Calculated properties

PET-OMAD-S (machine-learned potential) run on alpha-PbO2-type GeO2, +5.4% shear deformation between [001] and [010] (remark: without LO-TO splitting) finished: highest Γ-point phonon frequency = 786 cm-1; vs observed: unstrained GeO2 (rutile-type, P42/mnm): highest zone-centre phonon 873 cm⁻¹ (300 K, micro-Raman spectroscopy)
hybrid DFT (HSE06) run on Ba4Hg (I4/m, tetragonal) (remark: without LO-TO splitting) finished: highest Γ-point phonon frequency = 84 cm-1